DFT results

At the DFT-PBE level, orthorhombic Hf1 Mo1 N3 Ti1 in No. 44 (ε_biax = +1% in the (001) plane) shows a cell parameter a of 3.112 Å, a b-axis lattice constant of 4.414 Å, a c-axis lattice parameter of 9.321 Å, a volumetric mass density of 9.451 g/cc, an avg. NN distance rNN of 2.163 Å and a shortest Mo–neighbor distance in the first coordination shell of 2.172 Å. At the DFT-PBE level, fluorite-type Al2Cu in Fm-3m shows a density of states within about 0.2 eV of the Fermi energy of 0.286 states/eV per atom and an avg. Fermi velocity vF of 11.33 10⁵ m/s. At the DFT-PBEsol level, trigonal C2 Si1 Ti1 in No. 156 shows a cell volume per atom of 12 A^3/atom. According to DFT-PBEsol, tetragonal SRO in No. 140 (ε_biax = -2% in the (001) plane) has a net magnetic moment μ of 0.3 μB/atom. When unstrained SrRuO3 (GdFeO3-type orthorhombic perovskite, Pnma) is measured, the saturation moment per atom is 0.32 μB (approximate). According to DFT-PBE, cubic Ag2 Au1 Sc1 in No. 225 has a cell volume per atom of 19 A^3/atom. According to DFT-PBEsol, trigonal Cd1 Hg5 Te6 in No. 157 has a wavenumber of the lowest-lying optical phonon at the Brillouin zone centre (negative if imaginary) of 18.01 1/cm. According to HSE06@PBE, a sheet of Ge2 In1 S5 Sb1 (in-plane εxx = εyy = +2.4%) has a calculated energy gap of 1.2 eV. According to DFT-PBE, trigonal Al1 As3 Ga1 In1 in No. 156 (remark: without LO-TO splitting) has an ω_max(Γ) of 344 1/cm. At the WC level, rhombohedral C1 Hf1 N1 Zr1 in No. 160 (constrained to the ZrTaCN lattice) shows a density of states within about 0.2 eV of the Fermi energy of 0.233 states/eV per atom and an avg. Fermi velocity vF of 8.640 10⁵ m/s. At the DFT-r2SCAN level, orthorhombic Nb1 Si2 V1 in No. 71 (remark: doubtful: it includes the strain energy of another functional's geometry) shows a formation energy from the elements of -0.3 eV/atom. According to DFT-r2SCAN, orthorhombic Nb1 O7 Y3 in No. 65 (at a pressure of 20 GPa) (remark: doubtful) has a conduction-band effective mass of 0.93 m_e. At the PET-OMAD-S+D3(BJ) (machine-learned potential) level, Mg3SeTe2 in P3m1 shows a wavenumber of the lowest-lying optical phonon at the Brillouin zone centre (negative if imaginary) of 18.43 1/cm. At the revTPSS level, rhombohedral C5 Hf4 W1 in No. 166 shows a density of states within about 0.2 eV of the Fermi energy of 0.197 states/eV per atom. According to PET-MAD-S 1.6 (machine-learned potential), monoclinic ordered Ga0.5Al1.5O3 in No. 8 (ε_biax = -1.5% in the (001) plane) has a strain energy of 5.582 meV/atom and an average of the two in-plane principal stresses (tension taken as positive) of -6.231 GPa. At the r²SCAN+D4 level, orthorhombic Cd2 Mg2 S3 Te1 in No. 47 shows a density of states within about 0.2 eV of the Fermi energy of 0.056 states/eV per atom. According to DFT-PBE, orthorhombic Ge4 Si4 V1 W3 in No. 44 has a largest W–ligand distance in the first coordination shell of 2.770 Å. At the DFT-r2SCAN level, trigonal ordered InSe0.5S0.5 in No. 156 (remark: doubtful: it includes the strain energy of another functional's geometry) shows a formation energy from the elements of -0.7 eV/atom. At the DFT-PBEsol level, rock-salt lead selenide in No. 225 (ε_biax = +1% in the (111) plane) shows a strain energy of 1.231 meV/atom and an average of the two in-plane principal stresses (tension taken as positive) of 0.716 GPa. According to r²SCAN+rVV10, monoclinic InS (indium monosulfide) in No. 12 (ε_biax = -0.5% in the (001) plane) has a cell volume per atom of 24 A^3/atom. As measured, unstrained InS (Pnnm) has a volume of 23.29 Å³/atom (diffraction). At the HSE03 level, monoclinic In1 N6 Sc5 in No. 10 shows a calculated energy gap of 1.3 eV. According to DFT-PBEsol, orthorhombic Hf1 O8 V3 in No. 47 has a cell parameter a of 2.958 Å, a b-axis lattice constant of 6.530 Å, a c-axis lattice parameter of 6.548 Å, a volumetric mass density of 6.031 g/cc, an avg. NN distance rNN of 1.936 Å and a shortest V–neighbor distance in the first coordination shell of 1.887 Å. At the DFT-r2SCAN level, PtAu in Pm-3m shows a cell volume per atom of 16 A^3/atom. At the SevenNet-0 (machine-learned potential) level, rhombohedral N5 Ti2 V1 Zr2 in No. 166 shows a formation energy from the elements of -1.5 eV/atom. According to DFT-PBE, hexagonal Mn5 Si3 in No. 193 has a density of states within about 0.4 eV of the Fermi energy of 1.135 states/eV per atom.